VTiZnLiN4 in Pc was studied in r²SCAN, where its average volume per atom equals 10 Å³ per atom.
Within HSE06+D3, ZrCl2 in P63/mmc is found to have an average volume per atom of 20 Å³ per atom. Experiment gives ZrCl2 (R3m) a volume of 21.33 Å³/atom (diffraction).
Within r2SCANh, VSn2Pb4SbO13 in P21 is found to have an average volume per atom of 14 Å³ per atom.
Within r²SCAN, TiAcO3 in Pm-3m is found to have an average volume per atom of 13 Å³ per atom.
Within r²SCAN, ZrHf2N2 in R3m is found to have an average volume per atom of 14 Å³ per atom.
Ti2ScNaO6 in Pmc21 was studied in PBE0, where its average volume per atom equals 10 Å³ per atom.
Within r²SCAN, PtSi2As2 in P21/c is found to have an average volume per atom of 18 Å³ per atom.
Within r2SCAN+rVV10, Rb3O in P63/mcm is found to have an average volume per atom of 53 Å³ per atom.
Al25Si4 in I-43m was studied in r²SCAN, where its average volume per atom equals 16 Å³ per atom.
Within r²SCAN, HgMg5S6 in C2/c is found to have an average volume per atom of 18 Å³ per atom.
Within r2SCAN+rVV10, Pt3S in I4/mmm is found to have an average volume per atom of 17 Å³ per atom.
Within r²SCAN, GaBe8Co in R-3m is found to have an average volume per atom of 9 Å³ per atom.
Within r²SCAN, magnesium dimolybdate (MgMo2O7) in P21 is found to have an average volume per atom of 17 Å³ per atom. In experiments on MgMo2O7 (P21/c), the volume is 15.68 Å³/atom (diffraction).
Within r²SCAN, NbTiAlO6 in P42nm is found to have an average volume per atom of 10 Å³ per atom.
Ti2InO in P63/mmc was studied in r2SCAN+rVV10, where its average volume per atom equals 14 Å³ per atom.
AgScV2Te4 in P2/m was studied in r²SCAN, where its average volume per atom equals 25 Å³ per atom.